First-principles data

According to GGA-PBE, CoCuLi4O4 [P2/m] (-1% biaxial strain in the (001) plane) has a largest local spin magnetic moment μ_spin of 0.963 μ_B, a strain-induced change in total energy of 1.629 meV per atom and a mean in-plane stress σ∥ (positive = tensile) of -2.389 GPa.
According to PBE+U, CoAgNaO2 [C2/m] has a largest local spin magnetic moment μ_spin of 2.600 μ_B.
At the GGA-PBEsol level, MnRb2Te2 [Ibam] (-2.25% biaxial strain in the (001) plane, other dimensions held) shows a largest local spin magnetic moment μ_spin of 4.055 μ_B, a strain-induced change in total energy of 6.400 meV per atom and a mean in-plane stress σ∥ (positive = tensile) of -1.105 GPa.
At the PBE+U level, RbLi7Mn2O6 [C2/m] shows a largest local spin magnetic moment μ_spin of 4.450 μ_B.
At the GGA-PBEsol level, MgV2O4 [I41/amd] (remark: doubtful: differences from other cells or methods may come from unequal k-meshes, smearings or other settings) shows a largest local spin magnetic moment μ_spin of 1.265 μ_B. When MgV2O4 (I41/amd) is measured, the ordered moment is 0.7 μB (for V, neutron diffraction).
At the GGA-PBEsol level, corundum divanadium trioxide [R-3c] (+0.75% biaxial strain in the (0001) plane) shows a largest local spin magnetic moment μ_spin of 1.023 μ_B, a strain-induced change in total energy of 0.945 meV per atom and a mean in-plane stress σ∥ (positive = tensile) of 2.399 GPa. Experimentally, unstrained V2O3 (R-3c) has an ordered moment of 1.2 μB (for V).
According to GGA-PBE, CoCuHg4 [P6222] has a largest local spin magnetic moment μ_spin of 1.150 μ_B.
According to GGA-PBE, cubic VCaO3 (remark: doubtful) has a largest local spin magnetic moment μ_spin of 0.308 μ_B.
At the GGA-PBE level, Fe2ScP2 [P4/nmm] shows a largest local spin magnetic moment μ_spin of 0.000 μ_B.
At the HSE level, TiBi2SrO6 [P4/mmm] shows a largest local spin magnetic moment μ_spin of 1.810 μ_B.
At the r²SCAN level, Cr4Mn3O6F6 [I-43m] shows a largest local spin magnetic moment μ_spin of 4.450 μ_B.
At the DFT-LDA level, MnI2 [C2/m] shows a largest local spin magnetic moment μ_spin of 4.348 μ_B and a hole effective mass (harmonic mean over directions) of 0.621 mₑ. Experiment gives MnI2 (hexagonal, P-3m1) an ordered moment of 4.6 μB (for Mn, neutron diffraction).
According to HSE03, rock-salt vanadium(II) oxide has a largest local spin magnetic moment μ_spin of 2.527 μ_B.
According to PBE0, praseodymium oxide chloride [P4/nmm] has a largest local spin magnetic moment μ_spin of 1.900 μ_B.
At the WC level, Mg2Mn2SeTe3 [P3m1] (remark: not the ground state) shows a largest local spin magnetic moment μ_spin of 4.545 μ_B.
According to GGA-PBE, Cr5ZnAs3 [P-3c1] has a largest local spin magnetic moment μ_spin of 2.340 μ_B.